DFT results

Pb2Hg2SSe3 (R3m) was studied in HISS+SOC, where its calculated direct gap Eg,dir equals 1.249 eV.
Ag3 Y4 Zn1 (P4/mmm, tetragonal) (+2% biaxial strain parallel to (001)) was studied in PET-MAD-S 1.6 (machine-learned potential), where its volume per atom equals 24.1 Å^3/atom.
Within GGA-PBEsol, Hf4Ga2S (C2/m) is found to have a volume per atom of 18.4 Å^3/atom.
O6 Sn1 Ta2 (C2/c, monoclinic) (under uniaxial strain of +2% in the [010] direction, other dimensions fixed) was studied in DD-r2SCANH, where its calculated direct gap Eg,dir equals 3.711 eV.
HfSnPt2S8 (P2/m) was studied in r2SCAN+D3(BJ) (remark: doubtful: it includes the strain energy of another functional's geometry), where its enthalpy of formation equals -0.83 eV atom⁻¹.
Within r²SCAN, Ga5 Mn4 Ni1 (P4/mmm, tetragonal) is found to have a ρ_calc of 7.859 g/cm3, a mean nearest-neighbour (NN) spacing of 2.615 angstrom, a cell length a of 2.708 angstrom, a unit-cell parameter c of 18.06 angstrom and an avg. NN distance at the Ga site (12 neighbors) of 2.658 angstrom.
Within SOGGA, B2 In1 P3 (P6₃/m, hexagonal) is found to have a calculated Eg of 0.00 eV.
Within rVV10, Br6 C6 (P2₁/c, monoclinic) (+0.75% biaxial strain parallel to (100)) is found to have a volume per atom of 20.8 Å^3/atom.
Within SOGGA, Cu2 Hg1 Se2 Sn1 Te2 (P1, triclinic) (ordering with P1 symmetry, 50% of pairs unlike) (remark: doubtful: it includes the strain energy of another functional's geometry) is found to have a relative energy E_rel (reference: C2 ordering) of 41.33 meV/atom.
Within DFT-LDA, NaOsBr6 (R-3m) (at 1 GPa) is found to have a DOS within ~0.2 eV of EF of 0.969 states/eV per atom, a DOS spin polarization near EF of 10.01 % and a largest single-site spin moment (m_max) of 0.990 μ_B.
Cd2 Hg4 S3 Se3 (Cm, monoclinic) was studied in Stillinger-Weber (force field), where its volume per atom equals 26.5 Å^3/atom.
Sb4 Sc2 Zn1 (P4̄m2, tetragonal) (-1.6% biaxial strain parallel to (001)) was studied in PET-MAD-S 1.6 (machine-learned potential), where its volume per atom equals 24.0 Å^3/atom.
O2 S1 (P4₂/mnm, tetragonal) was studied in r2SCAN+D3(BJ), where its volume per atom equals 10.2 Å^3/atom. Experiment gives O2 S1 (Aea2) a volume of 18.45 Å³/atom (143 K, diffraction).
In6 Ni2 Pd1 Sn1 (Pm, monoclinic) was studied in SevenNet-0 (machine-learned potential) (remark: doubtful: it relaxed to a cell whose proportions differ from the given one's by over 8%), where its isotropic shear modulus μ (Hill approximation) equals 9.71 GPa, its VRH Young's modulus equals 27.61 GPa, its VRH Poisson's ratio equals 0.422, its polycrystalline longitudinal sound velocity equals 3.006 km s⁻¹, its shear sound speed (polycrystalline) equals 1.104 km s⁻¹ and its Debye temperature from elastic constants equals 134.2 K.
Within HSE, Fe3 Mn13 (Amm2, orthorhombic) (under biaxial strain of +2.4% in the (100) plane, other dimensions fixed) is found to have a magnetic moment of 3.45 μ_B/atom.
Within MGGAC, O3 Sr1 Ti1 (Amm2, orthorhombic) (same cell size and shape as BaTiO₃) is found to have a harmonic mean of the directional hole effective masses of 1.324 mₑ.
Within DD-r2SCANH, Ag2 Li1 Se4 Ta1 (P4̄2m, tetragonal) is found to have a calculated Eg of 2.80 eV.
Within GGA-PBEsol, Ag1 Al1 Ge1 O4 (C2, monoclinic) is found to have a relative energy taking the I4̄ atomic ordering with 100% unlike-species pairs as zero of 18.23 meV/atom.
Al4 B1 N1 P4 (R3m, rhombohedral) was studied in r²SCAN, where its ρ_calc equals 2.580 g/cm3, its mean nearest-neighbour (NN) spacing equals 2.111 angstrom, its cell length a equals 3.579 angstrom, its unit-cell parameter c equals 44.67 angstrom and its mean distance between the Al site and its first-shell neighbors equals 2.227 angstrom.
Cd1 F6 Zr1 (Cmme, orthorhombic) (same cell size and shape as PbZrF₆) was studied in HSE, where its calculated direct gap Eg,dir equals 6.376 eV and its median optical transition energy equals 12.30 eV.
Within r²SCAN, Al5 As4 In1 Sb2 (P3m1, trigonal) is found to have a volume per atom of 25.8 Å^3/atom.
CH₃N₃O₂Se (P1̄, triclinic) was studied in HSE06+D3(BJ), where its conduction-band effective mass equals 3.23 mₑ.
Cd1 Pb4 S4 Se1 (R3m, rhombohedral) was studied in GGA-PBEsol, where its enthalpy of formation equals -0.54 eV atom⁻¹.
Within SCAN+rVV10, tetragonal Pt₂Si is found to have a DOS within ~0.2 eV of EF of 0.238 states/eV per atom and an average vF of 10.54 10⁵ m/s.
Ag1 F1 Ra1 S1 (P4/nmm, tetragonal) was studied in TASK, where its conduction-band effective mass equals 0.42 mₑ.
Within HSE, Au1 Bi1 Na2 (Cmcm, orthorhombic) (remark: doubtful) is found to have a calculated Eg of 0.71 eV.
Within BEEF-vdW, Fe2CoPd9 (P4/mmm) is found to have a volume per atom of 15.0 Å^3/atom.
VTi5C6 (C2/m) (+0.75% biaxial strain in the (100) plane) was studied in PBEsol+DMFT, where its long-time d-shell moment in the paramagnet (maximum over sites) equals 0.072 μ_B, its largest equal-time local magnetic moment of any d shell equals 1.701 μ_B and its quasiparticle mass enhancement equals 1.089.
Within GGA-PBEsol, Ag1 Fe2 La2 (Cmmm, orthorhombic) is found to have a ρ_calc of 7.848 g/cm3, a mean nearest-neighbour (NN) spacing of 2.633 angstrom, a cell length a of 3.784 angstrom, a lattice parameter b of 13.68 angstrom, a unit-cell parameter c of 4.065 angstrom and an avg. NN distance at the Fe site (9 neighbors) of 2.785 angstrom.
C₁₀H₆F₂AuI₄N₂ (P1̄, triclinic) was studied in rVV10, where its volume per atom equals 16.9 Å^3/atom.
Within r²SCAN, Rh1 Sn2 (Cmce, orthorhombic) (under uniaxial strain of +2% in the [100] direction, other dimensions fixed) is found to have a ΔE vs. the undeformed cell of 4.513 meV/atom and a uniaxial tensile stress (negative in compression) of 3.526 GPa.
Within r²SCAN, Mg1 Pb2 Te6 Zn3 (P3m1, trigonal) (same cell size and shape as MgHg₂Zn₃Te₆) (remark: doubtful) is found to have a harmonic mean of the directional hole effective masses of 0.421 mₑ.